With r2SCAN, we obtain for LaAgO3 (space group Pm-3m, no. 221) (at 5 GPa) a V/N of 13.0 Å3/atom.
With SevenNet-0 (machine-learned potential), we obtain for ordered Hf0.5Zr0.5O2 (space group C2/m, no. 12) a V/N of 14.6 Å3/atom.
Calculations on BN (space group Fmm2, no. 42) (-1.5% biaxial strain in the (010) plane) with rev-vdW-DF2 yield a V/N of 8.7 Å3/atom. Experiment gives unstrained BN (F-43m) a volume of 5.91 Å³/atom (diffraction).
Calculations on Pt2Si (space group P63/mmc, no. 194) (at 16 GPa) with PBE yield a V/N of 14.0 Å3/atom. When Pt2Si (I4/mmm) at ambient pressure is measured, the volume is 15.49 Å³/atom (diffraction).